{"compound": "defect chalcopyrite cadmium selenogallate", "space_group": "I-4, No. 82", "system": "biaxially strained by -2% in the (001) plane", "method": "rSCAN", "theoretical band-gap energy [eV]": 1.92, "measured": "unstrained CdGa2Se4 (I-4): band gap = 2.43 eV"}
{"compound": "TaIr3", "space_group": "Pm-3m", "system": "on the lattice of FeIr3", "method": "r2SCAN+rVV10", "c44 [GPa]": 361.1, "isotropic Poisson ratio (VRH)": 0.253, "aggregate compressional wave velocity VP [km/s]": 6.197, "transverse wave speed cT in a polycrystalline solid [km/s]": 3.563, "elastic Debye temperature θD [K]": 492.3}
{"compound": "Sr3Mo2O9", "space_group": "R-3c", "method": "HSE06@PBE", "theoretical direct band gap [eV]": 4.683}
{"compound": "intermetallic Ca2PtZn", "space_group": "Amm2, No. 38", "method": "DFT (LDA)", "N(E) within ~0.2 eV of EF [states/eV per atom]": 0.564, "average band velocity magnitude at EF [10⁵ m/s]": 4.848}
{"compound": "wurtzite zinc telluride", "space_group": "P63mc, No. 186", "method": "DFT (LDA)", "VRH shear modulus G [GPa]": 25.78, "Young's modulus (Voigt–Reuss–Hill average) [GPa]": 66.89, "c11 [GPa]": 91.89, "c12 [GPa]": 40.60, "c13 [GPa]": 30.23, "measured": "ZnTe (F-43m): shear modulus = 23 GPa (polycrystal, 298 K), Young's modulus = 61.1 GPa"}
{"compound": "HfVS4", "space_group": "P-3m1", "method": "DFT (LDA)", "magnetization M [μB/atom]": 0.16}
{"compound": "YScIn2N4 (yttrium scandium indium nitride)", "space_group": "Pmm2, No. 25", "method": "PET-OMat-S (machine-learned potential)", "lowest zone-centre optic mode frequency (negative when imaginary) [cm-1]": 93.69}
{"compound": "intermetallic FePt2Ni9", "space_group": "P4/mmm, No. 123", "method": "DFT (PBE)", "volume [Å3/atom]": 11.8}
{"compound": "NbTa3O8", "space_group": "Cm", "method": "DFT (PBEsol)", "volume [Å3/atom]": 12.9}
{"compound": "Al4NPAs2", "space_group": "I-4", "method": "PBE+D4", "formation energy per atom [eV/atom]": -0.64}
{"compound": "MoSSe", "system": "2D sheet, uniaxial ΔL/L0 = +0.75% along the in-plane direction orthogonal to a shortest lattice vector", "method": "DFT (PBEsol)", "remark": "doubtful", "conduction band minimum below the vacuum level [eV]": 4.41}
{"compound": "ordered Zr0.5Ti0.5N", "space_group": "C2/m, No. 12", "system": "-1.5% uniaxial deformation along [001]", "method": "DFT (r2SCAN)", "N(E) within ~0.4 eV of EF [states/eV per atom]": 0.381, "strain-induced change in total energy [meV per atom]": 3.059, "σ (uniaxial, tension positive) [GPa]": -5.964}
{"compound": "SnBiSbSe4", "space_group": "R3m, No. 160", "method": "DFT (PBEsol)", "volume [Å3/atom]": 25.9}
{"compound": "Cu3NiO3 (copper nickel oxide)", "space_group": "R-3c, No. 167", "method": "PBE+U", "volume [Å3/atom]": 12.6}
{"compound": "niobium(IV) sulfide", "space_group": "P-3m1, No. 164", "system": "biaxially strained by +1% in the (0001) plane", "method": "GFN1-xTB (tight binding)", "lowest zone-centre optic mode frequency (negative when imaginary) [cm-1]": 129.4}
{"compound": "intermetallic Co10NiCu", "space_group": "P3m1, No. 156", "method": "EAM (force field)", "volume [Å3/atom]": 11.2}
{"compound": "Ta3WSi8 (tantalum tungsten silicide)", "space_group": "C2, No. 5", "method": "PET-OMat-S (machine-learned potential)", "remark": "doubtful; without LO-TO splitting", "ω_max(Γ) [cm-1]": 422}
{"compound": "Zr3N2", "space_group": "R-3c", "method": "DFT (PBE)", "N(E) within ~0.2 eV of EF [states/eV per atom]": 0.410}
{"compound": "YRe2SiC", "space_group": "Cmcm, No. 63", "system": "4 GPa", "method": "optB86b-vdW", "N(E) within ~0.2 eV of EF [states/eV per atom]": 0.437}
{"compound": "CdPSe3", "space_group": "R-3, No. 148", "system": "biaxially strained by +2% in the (0001) plane", "method": "r2SCAN+D3(BJ)", "ε⊥ (normal to the (0001) plane) [%]": -1.222}
{"compound": "Cu6InSn", "space_group": "P4/mmm", "method": "DFT (PBE)", "volume [Å3/atom]": 14.5}
{"compound": "Ca3Ag3PBi2", "space_group": "P-6, No. 174", "method": "DFT (LDA)", "B0 [GPa]": 67}
{"compound": "Pb2HfZrO6", "space_group": "I4mm", "method": "DFT (PBE)", "theoretical direct band gap [eV]": 2.638}
{"compound": "TiNb2N3", "space_group": "P4/mmm", "method": "WC", "N(E) within ~0.4 eV of EF [states/eV per atom]": 0.480}
{"compound": "NbSSe", "system": "2D sheet, ΔL/L0 = +1.5% along the in-plane direction orthogonal to a shortest lattice vector, other dimensions clamped", "method": "DFT (PBE)", "N(E) within ~0.2 eV of EF [states/eV per atom]": 0.954, "strain-induced change in total energy [meV per atom]": 2.279, "in-plane uniaxial stress (+ tensile, − compressive) [N/m]": 1.368}
{"compound": "K2SbNbO6", "space_group": "Pmm2, No. 25", "system": "biaxially strained by -3% in the (100) plane", "method": "DFT (LDA)", "theoretical direct band gap [eV]": 1.610}
{"compound": "BiAlO3 (bismuth aluminum oxide)", "space_group": "R-3, No. 148", "method": "MACE-MPA-0+D3(BJ) (machine-learned potential)", "remark": "doubtful: it relaxed to a cell whose proportions differ from the given one's by over 8%", "volume [Å3/atom]": 13.9}
{"compound": "intermetallic PtNiAl3", "space_group": "P3m1, No. 156", "system": "(11-20) biaxial strain, ε∥ = -1.5%, ε⊥ = 0", "method": "DFT (PBEsol)", "N(E) within ~0.2 eV of EF [states/eV per atom]": 0.205, "strain-induced change in total energy [meV per atom]": 7.993, "average in-plane stress (tensile positive) [GPa]": -6.001}
{"compound": "Bi3SbTe6", "space_group": "R3m, No. 160", "method": "rev-vdW-DF2", "volume [Å3/atom]": 34.3}
{"compound": "intermetallic NiW2", "space_group": "Fm-3m, No. 225", "method": "DFT (r2SCAN)", "volume [Å3/atom]": 15.6}
{"compound": "vanadium(II) oxide", "space_group": "R-3m, No. 166", "system": "-1% uniaxial deformation along [0001]", "method": "DFT (PBE)", "largest on-site spin moment [μ_B]": 1.869, "strain-induced change in total energy [meV per atom]": 0.703, "σ (uniaxial, tension positive) [GPa]": -2.034}
{"compound": "Mg3CTe", "space_group": "Pm-3m", "method": "DFT (PBEsol)", "remark": "doubtful", "static dielectric constant": 28.4}